Simulation summary

Formula & Symmetry & System & experiment & Method & Remark & Result \\
\hline
(211)-oriented AgTe3 surface & Im-3m & - & - & r²SCAN+rVV10 & - & workfunction 4.81 eV \\
Os2SiS3 & P-1 & elements: metals & - & r²SCAN+rVV10 & - & energy cost of the most favourable interchange of two atoms of different species 4.39 eV \\
FrTi3O6 & P21/m & - & - & r2SCAN & the magnetic order is undecided & largest local moment 0.51 μB; μ_0M_s 0.04 T; spin polarization ratio at the Fermi energy (absolute value) 8 %; energetic preference for ferromagnetism over the lowest-lying alternative ordering 4 meV per magnetic atom \\
La3MnSi5 & Fdd2 & - & - & r2SCAN & - & calculated bandgap 0.00 eV \\
ordered Hg0.8Cd0.2S & R3m & - & - & HSE06+D3 & - & volume per atom 24.8 Å^3/atom \\
EuHg4P12Te & P-6 & - & - & r²SCAN+rVV10 & - & compression modulus 37 GPa \\
delafossite CuAlO2 & R-3m & - & volume = 10.04 Å³/atom (diffraction) & r²SCAN+rVV10 & - & volume per atom 9.8 Å^3/atom \\
Mn3Nb8O16 & Pmna & - & - & r2SCAN & - & magnetic moment 0.50 μ_B/atom \\